Computed values

Formula, Symmetry, Case, Method, Remark, Result, measured
TaMo2ReS8, Pmm2, "neutral Mo interstitial, supercell of 24 atoms", PBE+D3(BJ), doubtful, total spin moment per cell 0.320 Bohr magnetons; largest on-site spin moment 0.100 Bohr magnetons, -
SnGe2SeTe2, P3m1, "(11-20) surface, 6.3 Å film", HSE06@PBE, -, computed band gap 0.63 eV, -
ZnSiCS, R3m, -, r2SCAN+D3(BJ), doubtful: it includes the strain energy of another functional's geometry, enthalpy of formation 0.21 eV/atom, -
BiSbSeTe2, C2/m, "isolated sheet, number of layers: 1", DFT-HSE06, -, computed band gap 1.10 eV, -
Al3As2P, Cmc2_1, -, GFN1-xTB (tight binding), -, incompressibility 68 GPa, -
monoclinic InGaO3, -, "Zn on the Ga site, x_Zn = 25%", PBEsol+D3(BJ)+U, -, total spin moment per cell 1 Bohr magnetons; largest on-site spin moment 0.196 Bohr magnetons, -
BaIn2Al2, Imm2, "Si on the Al site (4-fold site), x_Si = 25%", DFT-PBE, -, mean density of states in a window of roughly ±0.4 eV centred on E_F 0.335 states/eV per atom, -
Ta2Nb4AsP5, Imm2, "Zr on the Nb site (site 4 of 4), x_Zr = 12.5%", TPSS, -, computed energy of the lowest unoccupied state relative to the highest occupied state 0.000 eV, -
GeSi3, Imm2, "(010)-oriented surface, 19.2 Å layer with hydrogen surface passivation", DFT-PBEsol, -, E_vac − E_VBM 4.33 eV, -
Mg3CdZn2O6, P3m1, "Al on the Zn site (site 1 of 2), substituted fraction x = 1/6", DFT-PBE, -, unit-cell edge length a 3.341 Å; lattice parameter c 16.03 Å; mean distance between the dopant and its 4 nearest neighbours 1.822 Å; per-atom volume change ΔV/V_0 -0.508 %, -
CuAu-I GaAlAs2, -, "Se on the As site, substituted fraction x = 1/16", revPBE+D3, doubtful: it includes the strain energy of another functional's geometry, ΔE_sub 0.38 eV, -
In5Ga3Te2Se2S4, P3m1, -, r2SCAN+D3(BJ)-ATM, -, harmonic average of the effective mass of holes over crystal directions 0.337 mₑ, -
Ru2GaP, P2_1, -, DFT-r2SCAN, doubtful: the gap is so narrow that the bands may be crossed or inverted, computed minimum direct energy gap 0.162 eV, -
WTiO4, Imm2, "(100)-oriented surface, d_slab = 6.0 Å", DFT-PBE, -, net spin moment 0.10 μB per atom, -
ScCoRh, Imma, -, DFT (LDA), -, mean density of states in a window of roughly ±0.4 eV centred on E_F 1.126 states/eV per atom; spin polarisation of the electronic states near the Fermi level -10.19 %; largest on-site spin moment 0.252 Bohr magnetons, -
HfZr2CN2, P-3m1, -, vdW-DF-C09, -, mean density of states in a window of roughly ±0.4 eV centred on E_F 0.288 states/eV per atom, -
Tl2HF, -, isolated sheet, HSE03, doubtful: it includes the strain energy of another functional's geometry, mixing energy relative to isostructural TlF and TlH sheets 8.397 meV atom⁻¹, -
B4N3P, R-3m, "sheet, 5 layers", PBE+D3(BJ), doubtful, E_vac − E_CBM 3.25 eV, -
Ni2PI, Pmn2_1, -, DFT-PBE, -, mean atomic volume 18.6 Å^3/atom, -
CaCoNiP2, I-4m2, "(100)-oriented surface, d_slab = 3.8 Å", DFT-PBEsol, -, mean density of states in a window of roughly ±0.2 eV centred on E_F 0.713 states/eV per atom; largest on-site spin moment 0.001 Bohr magnetons, -
SrMgSe2, P4/mmm, "(110)-oriented surface, d_slab = 14.8 Å", PET-OMAD-S (machine-learned potential), -, E_surf 0.22 J m-2, -
TaRuCoAl, P4mm, "(110)-oriented surface, d_slab = 4.4 Å", revPBE, doubtful, mean density of states in a window of roughly ±0.2 eV centred on E_F 0.898 states/eV per atom, -
monoclinic Li2SO4, -, "(001)-oriented surface, d_slab = 7.9 Å", HSE06@PBE, -, computed band gap 7.45 eV, -
HfSiO4, Cmmm, "(010)-oriented surface, d_slab = 6.6 Å", DFT-r2SCAN, -, E_vac − E_VBM 7.61 eV, -
layered perovskite KLaTiO4, -, "(100)-oriented surface, d_slab = 5.7 Å", DFT-PBEsol, -, E_vac − E_VBM 4.28 eV, -
B2 NiAl, Pm-3m, "(110) surface, 6.1 Å film", EAM (force field), -, E_surf 1.26 J m-2, -
beta-Sn3N4, P63/m, "(0001) surface, 5.2 Å film", DFT-PBEsol, -, work function φ 5.74 eV, -
In2Al3P5, Imm2, "(100) surface, 8.0 Å film", DFT-PBE, -, E_vac − E_CBM 4.17 eV, -
Ge2SSe, Pmc2_1, "isolated sheet, 4L", HSE06@PBE, -, computed band gap 1.25 eV, "bulk Ge2SSe (alloy, Pnma): band gap 1.28 eV (optical absorption)"
Ga3Al2As5, Cm, "Si on the Ga site (site 2 of 2), substituted fraction x = 1/9", DFT-PBE, doubtful, ΔE_sub 1.41 eV, -
CoPtSi2, Pmc2_1, "(010)-oriented surface, d_slab = 17.7 Å", DFT-PBEsol, -, work function φ 4.79 eV, -
BC2N, P2221, "(110) surface, 5.1 Å film", HSE06@PBE, -, E_vac − E_VBM 6.31 eV, -